Computed values

Crystal, Space group, System, lab value, Theory, Remark, Result
RhV7, "Im-3m, cubic", -, -, r2SCAN meta-GGA, -, N(E) within ~0.2 eV of EF 1.204 states/eV per atom; GH 26.87 GPa; Young's modulus (Voigt–Reuss–Hill average) 77.36 GPa; elastic stiffness constant C11 325.7 GPa; elastic stiffness constant C12 156.1 GPa; elastic stiffness constant C44 9.20 GPa
Sc4S3, Cmmm, -3% biaxial strain in the (001) plane, -, DFT (PBEsol), -, N(E) within ~0.2 eV of EF 0.440 states/eV per atom; elastic strain energy 20.52 meV per atom; mean in-plane stress σ∥ (positive = tensile) -6.004 GPa
RuPdNi2B2, Fmm2, -, -, r2SCAN meta-GGA, "doubtful: the average over energy may be far from the value at the Fermi level itself, and can even change the other way", N(E) within ~0.2 eV of EF 0.492 states/eV per atom
Al4Pt2CoTa, "P4/mmm, tetragonal", -, -, DFT (PBEsol), -, N(E) within ~0.2 eV of EF 0.476 states/eV per atom; near-EF spin polarization -5.59 %; largest atomic spin magnetic moment 0.582 μ_B; magnetocrystalline anisotropy energy (positive for an easy axis) -0.023 meV per atom; K_MCA (> 0 for an easy axis) -0.263 MJ/m³; orbital magnetic moment μL of the most magnetic species 0.018 μ_B
CsCl-type iron monoaluminide, -, uniaxial strain ε = -2% along [110], unstrained FeAl (Pm-3m): ordered moment = 0 μB (for Fe), DFT-LDA, -, N(E) within ~0.2 eV of EF 1.146 states/eV per atom; Fermi-surface average of vF 3.108 10⁵ m/s; near-EF spin polarization -61.87 %; largest atomic spin magnetic moment 0.637 μ_B
Nb2WS6, "P-6m2, hexagonal", under 0.5 GPa, -, mTASK, -, N(E) within ~0.2 eV of EF 0.539 states/eV per atom
B8 aluminum arsenide, -, -1% isotropic strain within the (0001) plane, -, r2SCAN meta-GGA, -, N(E) within ~0.2 eV of EF 0.177 states/eV per atom; Fermi-surface average of vF 6.559 10⁵ m/s; elastic strain energy 1.862 meV per atom; mean in-plane stress σ∥ (positive = tensile) -1.549 GPa
VNi5, Cmmm, "+3% uniaxial strain along [001], other dimensions held", -, AM05, -, N(E) within ~0.2 eV of EF 1.113 states/eV per atom
Sc5SiSeS3, "Cm, monoclinic", -2.4% isotropic strain within the (010) plane, -, HSE06 hybrid DFT, -, N(E) within ~0.2 eV of EF 0.331 states/eV per atom; elastic strain energy 17.43 meV per atom; mean in-plane stress σ∥ (positive = tensile) -6.672 GPa
NbHf4C4, "I4/m, tetragonal", -3% isotropic strain within the (001) plane, -, TPSS, -, N(E) within ~0.2 eV of EF 0.441 states/eV per atom
Cu6PtGe, "P-6m2, hexagonal", -, -, HSE06 hybrid DFT, -, N(E) within ~0.2 eV of EF 0.215 states/eV per atom
AgAuF5, "P-1, triclinic", -, -, DFT (PBEsol), -, N(E) within ~0.2 eV of EF 0.155 states/eV per atom
famatinite Cu3SbS4, "I-42m, tetragonal", uniaxial strain ε = +1.6% along [110], -, r²SCAN-L, -, N(E) within ~0.2 eV of EF 0.199 states/eV per atom
Al4NiAg2, "R-3m, rhombohedral", -, -, vdW-DF3-opt2, -, N(E) within ~0.2 eV of EF 0.284 states/eV per atom
L21 AlCo2Nb, -, -, ordered moment = 0.67 μB (for Co), SCAN, -, N(E) within ~0.2 eV of EF 0.206 states/eV per atom; Fermi-surface average of vF 4.738 10⁵ m/s; near-EF spin polarization 99.94 %; largest atomic spin magnetic moment 1.195 μ_B
Al3AuCoPdHf3, "P-6, hexagonal", -, -, BEEF-vdW, -, N(E) within ~0.2 eV of EF 0.423 states/eV per atom
Cu2Co3, "R-3m, rhombohedral", -, -, HSE06 hybrid DFT, -, N(E) within ~0.2 eV of EF 0.337 states/eV per atom; near-EF spin polarization -37.49 %; largest atomic spin magnetic moment 2.094 μ_B
Ga5Pt2, "R-3m, rhombohedral", -, -, DFT (PBEsol), -, N(E) within ~0.2 eV of EF 0.340 states/eV per atom
PdAu2Co, "P4/mmm, tetragonal", -, -, WC, -, N(E) within ~0.2 eV of EF 1.057 states/eV per atom; Fermi-surface average of vF 2.854 10⁵ m/s; near-EF spin polarization -65.94 %; largest atomic spin magnetic moment 1.802 μ_B; magnetocrystalline anisotropy energy (positive for an easy axis) -0.094 meV per atom; K_MCA (> 0 for an easy axis) -1.021 MJ/m³
PdCaSb, "P63/mmc, hexagonal", -, -, DFT (PBEsol), -, N(E) within ~0.2 eV of EF 0.875 states/eV per atom
Au3In4Sn, P4mm, -, -, DFT (PBEsol), -, N(E) within ~0.2 eV of EF 0.354 states/eV per atom
CoPd4Zn, P4/mmm, at 6 GPa, -, v2-sregTM, -, N(E) within ~0.2 eV of EF 0.653 states/eV per atom; near-EF spin polarization -46.69 %; largest atomic spin magnetic moment 2.052 μ_B
AlFeRuRe, "F-43m, cubic", -, -, DFT-LDA, -, N(E) within ~0.2 eV of EF 1.025 states/eV per atom; Fermi-surface average of vF 2.128 10⁵ m/s; near-EF spin polarization 67.78 %; largest atomic spin magnetic moment 1.228 μ_B
BiInS2, "C2/m, monoclinic", under 1.5 GPa, -, HSE06 hybrid DFT, -, N(E) within ~0.2 eV of EF 0.113 states/eV per atom